Simulation summary

Formula; Method; Volume per atom [Å^3/atom]; experiment
CsCl-type AlNi; GGA-PBE; 12.1; volume 11.96 Å³/atom (diffraction)